- Pb2ZrSnO6 in P4mm, No. 99, -3.6% uniaxial strain along [001], other dimensions held: DFT-PBEsol calculated E_g 2.35 eV
- Zn3Hg3S3TeSe2 in P31m, No. 157: DFT-HSE06 calculated E_g 1.19 eV
- AuCd in Pm-3m, No. 221, on the lattice of AuZn: DFT-r2SCAN calculated E_g 0.00 eV
- TiSnS4, ultrathin sheet, on the lattice of ZrSnS4: PW91 calculated E_g 0.25 eV
- BiSbSe3, ultrathin sheet: HSE06@PBE calculated E_g 1.13 eV
- Al2AsPO8 in P222, No. 16, -2.4% biaxial strain in the (100) plane: PBE0@PBE calculated E_g 6.26 eV
- YSc2N3 in P4/mmm, No. 123, +1.5% biaxial strain in the (100) plane: DFT-PBEsol calculated E_g 0.00 eV
- Cs3Sb2Cl9 in P-3m1, No. 164, on the lattice of Cs3Sb2Br9: HSE06@PBE calculated E_g 3.32 eV [observed: unstrained Cs3Sb2Cl9 (P321): band gap 2.96 eV (powder, diffuse reflectance)]
- CsNO in Amm2: HSE03 calculated E_g 0.00 eV
- FeVO3 in R3c, No. 161, -3% biaxial strain in the (0001) plane: DFT-PBEsol (remark: doubtful) calculated E_g 0.00 eV
- HfSn3S8 in R-3m: HSEsol calculated E_g 1.47 eV
- In3GaP3As in Imm2, Imm2 order with 42% unlike pairs: DFT-PBE (remark: doubtful: the gap is so narrow that the bands may be crossed or inverted) calculated E_g 0.14 eV